When NiAuSn₂ in P3̄m1, trigonal is calculated with DFT (PBEsol), the ΔEf is -0.28 eV per atom.
When WCrSi₂C₄ in P3m1, trigonal (on the lattice of WMoSi2C4) is calculated with HISS, the DOS near EF (about ±0.2 eV) is 0.159 states/eV per atom, the DOS spin polarization near EF is 64.28 % and the highest spin moment of any atom is 2.508 μB.
We ran r2SCAN meta-GGA on Cd₂MgHg₂ZnS₆ in Cm, monoclinic (-3% biaxial strain in the (001) plane) and found that its longest Hg–X distance (X = first-shell neighbor) is 2.563 angstrom and its out-of-plane strain normal to (001) is 3.465 %.
When Na2Li2HfO4 in C2/m is calculated with DFT (PBEsol), the lowest zone-centre optic mode frequency (negative when imaginary) is 135.5 cm^-1, the orientationally averaged electronic relative permittivity εr,∞ is 3.248 and the static refractive index n(0) averaged over directions is 1.802.
When ZnGa₃Al₄ in Imm2, orthorhombic is calculated with HSE06 hybrid DFT, the DOS near EF (about ±0.2 eV) is 0.325 states/eV per atom.
We ran r2SCAN+SOC on Y₂Pt₃Si in R3̄m, rhombohedral and found that its DOS near EF (about ±0.2 eV) is 0.364 states/eV per atom.
We ran AM05 on CsRbK₂Cl₄ in P2/m, monoclinic (remark: doubtful: it includes the strain energy of another functional's geometry) and found that its ΔEf is -1.92 eV per atom.
We ran r2SCAN meta-GGA on CdZnIn₄O₈ in R3m, rhombohedral (+1.6% biaxial strain in the (0001) plane, other dimensions held) (remark: without LO-TO splitting) and found that its highest optical phonon frequency at Γ is 605 cm^-1.
When SrCa₃S₄ in P4/mmm, tetragonal (+1.5% uniaxial strain along [110], other dimensions held) is calculated with DD-r2SCANH, the calculated direct band gap is 4.222 eV.
When TiPtZnIn in F4̄3m, cubic is calculated with optB88-vdW, the mean carrier speed at the Fermi energy is 3.454 10⁵ m/s.
We ran SCAN on Au₅Ag in P4/mmm, tetragonal and found that its DOS near EF (about ±0.2 eV) is 0.290 states/eV per atom.
We ran DFT-LDA on Ga3Al3P2Sb4 in P3m1 and found that its mean atomic volume is 25.5 Å3/atom.
We ran optPBE-vdW on rock-salt TiN in Fm-3m (+0.5% biaxial strain in the (001) plane) and found that its DOS near EF (about ±0.2 eV) is 0.444 states/eV per atom, its mean carrier speed at the Fermi energy is 6.708 10⁵ m/s, its isotropically averaged Drude plasma energy is 7.442 eV, its intraband plasma energy for polarisation parallel to the basal plane is 7.415 eV, its c-axis Drude plasma frequency is 7.497 eV and its direction-averaged resistivity scaling figure of merit (ρ0λ) is 6.166 10⁻¹⁶ Ω m². In experiments on unstrained TiN (Fm-3m), the plasma energy is 7 eV.
When Nb2Ni4Al3Ge3 in I4/mmm is calculated with optB88-vdW, the DOS near EF (about ±0.4 eV) is 0.368 states/eV per atom.
When LaYCuZn in P4mm, tetragonal is calculated with HSE06 hybrid DFT, the bulk elastic modulus is 55 GPa.
We ran r2SCAN meta-GGA on Ga₄AlP₄As in Imm2, orthorhombic (-1.6% biaxial strain in the (010) plane) (remark: without LO-TO splitting) and found that its highest optical phonon frequency at Γ is 466 cm^-1.
We ran DFT (PBEsol) on Y4Ru3Pd in P4/mmm and found that its lowest zone-centre optic mode frequency (negative when imaginary) is 97.22 cm^-1, its basal-plane resistivity due to electron-phonon scattering at 300 K is 7.454 micro-ohm cm, its phonon-limited electrical resistivity ρc at 300 K is 7.034 micro-ohm cm, its λ is 0.171 and its conduction-electron mean free path at 300 K is 18.11 nm.
When NbAu₃ in P6₃/mmc, hexagonal is calculated with HSE06 hybrid DFT (remark: doubtful: it includes the strain energy of another functional's geometry), the ΔEf is 0.08 eV per atom.
We ran GFN1-xTB (tight binding) on Sn₃Ge₅ in P4̄m2, tetragonal (+1.5% biaxial strain in the (110) plane) and found that its strain energy Es is 3.104 meV/atom and its avg. in-plane stress (+ = tension) is 1.200 GPa.
When magnesium tungsten oxide (MgWO₄) in C2/c, monoclinic is calculated with rVV10 (remark: doubtful), the orientationally averaged effective hole mass (harmonic average) is 1.457 m_e.
We ran r2SCAN meta-GGA on YRu₆P₄ in P6̄m2, hexagonal and found that its ΔEf is -0.83 eV per atom.
When Ti3Mo2Si3C8 in P3m1 is calculated with r2SCAN meta-GGA (remark: without LO-TO splitting), the highest optical phonon frequency at Γ is 802 cm^-1.
When AlGa₂NAs₂ in Imm2, orthorhombic is calculated with PET-MAD-S 1.6 (machine-learned potential), the lowest zone-centre optic mode frequency (negative when imaginary) is 74.82 cm^-1.
We ran r2SCAN meta-GGA on Cs₂LiSb in F4̄3m, cubic and found that its ΔEf is -0.42 eV per atom.
When Ge3SiO8 in R-3 (on the lattice of Sn3SiO8) is calculated with M06-2X, the calculated band gap is 4.90 eV.
When KLiS in P6̄m2, hexagonal is calculated with DFT (PBEsol), the theoretical density is 1.925 g/cm³, the average nearest-neighbor distance is 2.688 angstrom, the cell parameter a is 4.123 angstrom, the cell parameter along the c axis is 4.576 angstrom and the mean distance d_avg of the 3 nearest atoms from the S site is 2.381 angstrom.
We ran HSE06 hybrid DFT on HfZrN₂Se in C2/m, monoclinic and found that its avg. distance from Hf to its 4 NNs is 2.134 angstrom and its avg. distance from Zr to its 4 NNs is 2.146 angstrom.
When Mg₄Sc₄ZnCu in Cmmm, orthorhombic is calculated with DFT (PBEsol) (remark: doubtful: it relaxed to a cell whose proportions differ from the given one's by over 8%), the DOS near EF (about ±0.4 eV) is 0.950 states/eV per atom, the Voigt–Reuss–Hill shear modulus is 27.83 GPa, the E_VRH is 71.38 GPa, the maximum phonon frequency at Γ (simulation cell) is 251.4 cm^-1, the mixing enthalpy with respect to I4/mmm Mg₂Sc₂Cu and I4/mmm Mg₂Sc₂Zn is 7.449 meV/atom and the VRH Poisson's ratio is 0.282.
We ran r2SCAN meta-GGA on Ga₃AlBP₅ in Imm2, orthorhombic and found that its calculated band gap is 0.95 eV.
We ran HSE06 hybrid DFT on 1T-HfSe2 in P-3m1 (+1.8% shear strain between [1-100] and [11-20]) and found that its calculated direct band gap is 2.105 eV. Experiment gives unstrained HfSe2 (1T, P-3m1) a smallest direct gap of 2.02 eV (reflectivity).
When Ge₄S₂Se₅Te in P3m1, trigonal is calculated with r2SCAN+rVV10, the calculated band gap is 0.00 eV.
When indium titanate (In₂TiO₅) in Cmcm, orthorhombic is calculated with DFT (PBEsol), the electron effective mass is 0.42 m_e.